Simulation summary

Calculations on wurtzite AlN with Ca on 8.33% of the cation sites and Hf on 8.33% of the cation sites ((0001) film at -3% biaxial strain, one quasi-random Al40Ca4Hf4N48 cell) with DFT (PBEsol) (remark: not checked against measurements) yield a unit-cell edge length a of 3.114 angstrom and a lattice parameter c of 5.167 angstrom.

With DFT-LDA, we obtain for Ca/Hf co-substituted Al₀.₆₇Sc₀.₃₃N in the layered hexagonal phase, kept flat, with cation-site fractions of 2.08% and 2.08%, respectively (no applied stress, one SQS realization with cell contents Al₃₀Sc₁₆HfCaN₄₈) (remark: not checked against measurements) a unit-cell edge length a of 3.430 angstrom and a lattice parameter c of 4.256 angstrom.

With DFT (r2SCAN), we obtain for wurtzite ZnO with Be on 25% of the cation sites ((0001) film at -3% biaxial strain, one quasi-random Zn36Be12O48 cell) (remark: not checked against measurements) a unit-cell edge length a of 3.005 angstrom and a lattice parameter c of 5.146 angstrom.

With DFT-LDA, we obtain for polar o-HfO₂ with 6.25% of the cations replaced by Cr and 1.56% of the O sites left vacant as compensation (no applied stress, one SQS realization with cell contents Hf₃₀Cr₂O₆₃) (remark: not checked against measurements) a unit-cell edge length a of 5.171 angstrom, a cell parameter b of 4.968 angstrom and a lattice parameter c of 4.980 angstrom.

With DFT (PBEsol), we obtain for wurtzite AlN with Mg on 16.7% of the cation sites and Hf on 16.7% of the cation sites ((0001) film at +2% biaxial strain, one quasi-random Al32Mg8Hf8N48 cell) (remark: not checked against measurements) a unit-cell edge length a of 3.309 angstrom and a lattice parameter c of 4.904 angstrom.

Calculations on GaN:Sc (16.7 cat%), layered hexagonal structure with the layers fixed flat (lattice-matched in plane to wurtzite (0001), biaxially strained by -3%, one SQS supercell (Ga₄₀Sc₈N₄₈)) with DFT (PBEsol) (remark: not checked against measurements) yield a unit-cell edge length a of 3.141 angstrom and a lattice parameter c of 5.788 angstrom.

With DFT (PBEsol), we obtain for wz-ZnO with a cation-site Ca concentration of 8.33% ((0001) film, 0% biaxial strain, one Zn₄₄Ca₄O₄₈ SQS) (remark: not checked against measurements) a unit-cell edge length a of 3.272 angstrom and a lattice parameter c of 5.230 angstrom.

Calculations on layered hexagonal (held flat) GaN with Ge on 6.25% of the cation sites and compensating vacancies on 2.08% of the cation sites (stress-free, one quasi-random Ga44Ge3N48 cell) with DFT-LDA (remark: not checked against measurements) yield a unit-cell edge length a of 3.272 angstrom and a lattice parameter c of 4.676 angstrom.

Calculations on InP [F-43m] (P = 4 GPa, hydrostatic and constant) with DFT (r2SCAN) yield a lattice parameter along the a axis of 5.804 angstrom. Experiment gives InP (zincblende, F-43m) at ambient pressure a = 5.869 Å (table headed low temperature).

With DFT (r2SCAN), we obtain for LuAgSn [P63mc] a lattice parameter along the a axis of 4.655 angstrom and a c of 7.284 angstrom. When it is measured, a = 4.635, c = 7.232 Å (Guinier X-ray powder diffraction).

With DFT (r2SCAN), we obtain for Ti4P3 [I-43d] a lattice parameter along the a axis of 7.412 angstrom. In experiments on it, a = 7.425 Å (cubic).

Calculations on CaNi₂Ge₂ [I4/mmm] with DFT (r2SCAN) yield a lattice parameter along the a axis of 4.0483 angstrom and a c of 9.9808 angstrom.

With DFT (PBEsol), we obtain for perovskite-phase CaTiO₃ with Hf occupying 7 of the Ti sites in 8 formula units (single SQS, zero stress, space group P-1, pseudocubic axes a ≤ b ≤ c) (remark: not checked against measurements) a unit-cell edge length a of 3.949 angstrom, a unit-cell edge length b of 3.957 angstrom, a c of 3.959 angstrom, a volume per formula unit of 61.83 Å³, an average cation–anion–cation bond angle between linked octahedra of 146.6 degrees and a largest absolute difference between a cell angle and 90° of 1.9 degrees.

Calculations on perovskite BaSnO3 ((110) film at 0% biaxial strain, space group Pm-3m, pseudocubic axes a ≤ b) with r2SCAN+rVV10 (remark: not checked against measurements) yield a unit-cell edge length a of 4.121 angstrom, a unit-cell edge length b of 4.121 angstrom, a c of 4.121 angstrom, a volume per formula unit of 69.98 Å³ and an average cation–anion–cation bond angle between linked octahedra of 180.0 degrees.

Calculations on polar o-HfO₂ with 3.12% of the cations replaced by Ba and 1.56% of the O sites left vacant as compensation ((001) film, +1% biaxial strain, one Hf₃₁BaO₆₃ SQS) with DFT (PBEsol) (remark: not checked against measurements) yield a unit-cell edge length a of 5.301 angstrom, a cell parameter b of 5.071 angstrom and a lattice parameter c of 5.038 angstrom.

With RPBE, we obtain for Ti5Si3 [P63/mcm] a lattice parameter along the a axis of 7.5177 angstrom and a c of 5.1745 angstrom. Measurements on it find a = 7.44, c = 5.13 Å (hexagonal).

Calculations on wurtzite AlN co-doped with Ca (4.17% of cation sites) and Ta (2.08% of cation sites) (no applied stress, one SQS realization with cell contents Al₄₅Ca₂TaN₄₈) with DFT (PBEsol) (remark: not checked against measurements) yield a unit-cell edge length a of 3.149 angstrom and a lattice parameter c of 5.013 angstrom.

With DFT (r2SCAN), we obtain for beta-MgPd3 [Pm-3m] a lattice parameter along the a axis of 3.9314 angstrom.

Calculations on CsCl-type RuGa with RPBE yield a lattice parameter along the a axis of 3.048 angstrom. Experiment gives RuGa (Pm-3m) a = 3.01 Å (diffraction).

With DFT-LDA, we obtain for polar orthorhombic (Pca21) Hf0.5Zr0.5O2 with Ba on 3.12% of the cation sites and compensating vacancies on 1.56% of the O sites ((001) film at +1% biaxial strain, one quasi-random Zr16Hf15BaO63 cell) (remark: not checked against measurements) a unit-cell edge length a of 5.269 angstrom, a cell parameter b of 5.049 angstrom and a lattice parameter c of 5.007 angstrom.

With DFT (PBEsol), we obtain for B1 MgO with 4 substitutional Be on the Mg sublattice per 16-formula-unit supercell (lowest arrangement found, stress-free, space group Pmn21, pseudocubic axes a ≤ b ≤ c) (remark: not checked against measurements) a unit-cell edge length a of 4.188 angstrom, a unit-cell edge length b of 4.188 angstrom, a c of 4.189 angstrom, a volume per formula unit of 18.37 Å³ and a largest absolute difference between a cell angle and 90° of 0.6 degrees.

With r2SCAN+rVV10, we obtain for HfO₂ (polar orthorhombic, No. 29) doped with In and Ta on 12.5% and 12.5% of the cation sites respectively (no applied stress, one SQS realization with cell contents Hf₂₄In₄Ta₄O₆₄) (remark: not checked against measurements) a unit-cell edge length a of 5.234 angstrom, a cell parameter b of 5.008 angstrom and a lattice parameter c of 5.047 angstrom.

Calculations on Ruddlesden-Popper Sr4Ti3O10 (stress-free, space group Cmce, the ideal Ruddlesden-Popper cell's axes a ≤ b) with DFT-LDA (remark: this method missed its lab check) yield a unit-cell edge length a of 3.849 angstrom, a unit-cell edge length b of 3.849 angstrom, a c of 27.771 angstrom and a volume per formula unit of 205.72 Å³.

Calculations on rutile-phase TiO₂ containing 2 Sc in place of Ti and 1 vacant O site per 8 formula units (most stable configuration found, (110)-oriented film coherently strained on SnO₂, Cm symmetry, ideal rutile axes with a ≤ b) with r2SCAN+rVV10 (remark: not checked against measurements; for one orientation of the dopants) yield a unit-cell edge length a of 4.604 angstrom, a unit-cell edge length b of 4.653 angstrom, a c of 3.203 angstrom, a volume per formula unit of 34.31 Å³ and a largest absolute difference between a cell angle and 90° of 0.7 degrees.

With DFT (r2SCAN), we obtain for Sc-substituted AlN (layered hexagonal, no buckling allowed, 41.7 cation% Sc in total, packed plane by plane into adjoining basal planes) (Al₂₈Sc₂₀N₄₈ periodic cell, no epitaxial constraint, relaxed lattice) a unit-cell edge length a of 3.511 angstrom and a lattice parameter c of 4.241 angstrom.

With DFT (r2SCAN), we obtain for ZrO₂ (polar orthorhombic, No. 29) doped with Y and Nb on 6.25% and 6.25% of the cation sites respectively ((001) film, +2% biaxial strain, one Zr₂₈Y₂Nb₂O₆₄ SQS) (remark: not checked against measurements) a unit-cell edge length a of 5.398 angstrom, a cell parameter b of 5.182 angstrom and a lattice parameter c of 5.056 angstrom.

With DFT-LDA, we obtain for Ca-doped, O-deficient Pca2_1 Hf₀.₅Zr₀.₅O₂ with Ca on 3.12% of cation sites and O vacancies on 1.56% (charge-compensating) plus 3.12% (uncompensated) of the O sites (no applied stress, one SQS realization with cell contents Zr₁₆Hf₁₅CaO₆₁) (remark: not checked against measurements) a unit-cell edge length a of 5.174 angstrom, a cell parameter b of 5.000 angstrom and a lattice parameter c of 5.028 angstrom.

Calculations on zinc blende ZnO with uncompensated vacancies on 2.08% of the O sites (Zn₄₈O₄₇ periodic cell, no epitaxial constraint, relaxed lattice) with r2SCAN+rVV10 (remark: not checked against measurements) yield a unit-cell edge length a of 4.524 angstrom.

Calculations on polar orthorhombic (Pca21) ZrO2 with La on 12.5% of the cation sites and compensating vacancies on 3.12% of the O sites ((001) film at 0% biaxial strain, one quasi-random Zr28La4O62 cell) with r2SCAN+rVV10 (remark: not checked against measurements; the polar phase is strongly distorted) yield a unit-cell edge length a of 5.275 angstrom, a cell parameter b of 5.140 angstrom and a lattice parameter c of 5.195 angstrom.

With DFT (PBEsol), we obtain for perovskite BaTiO3 with 3 Sn for Ti in 8 formula units (one quasi-random cell, stress-free, space group Cm, pseudocubic axes a ≤ b ≤ c) (remark: not checked against measurements) a unit-cell edge length a of 4.022 angstrom, a unit-cell edge length b of 4.054 angstrom, a c of 4.054 angstrom, a volume per formula unit of 66.10 Å³, an average cation–anion–cation bond angle between linked octahedra of 174.9 degrees and a largest absolute difference between a cell angle and 90° of 0.2 degrees.

Calculations on the rutile modification of TiO₂ ((110) film strained 50% of the way to the lattice of IrO2, space group Cmm2, the ideal rutile cell's axes a ≤ b) with r2SCAN+rVV10 (remark: not checked against measurements) yield a unit-cell edge length a of 4.534 angstrom, a unit-cell edge length b of 4.534 angstrom, a c of 3.056 angstrom, a volume per formula unit of 31.41 Å³ and a largest absolute difference between a cell angle and 90° of 0.1 degrees.

Calculations on wz-BeO with a cation-site Mg concentration of 41.7% (no applied stress, one SQS realization with cell contents Be₂₈Mg₂₀O₄₈) with r2SCAN+rVV10 (remark: not checked against measurements) yield a unit-cell edge length a of 2.967 angstrom and a lattice parameter c of 4.580 angstrom.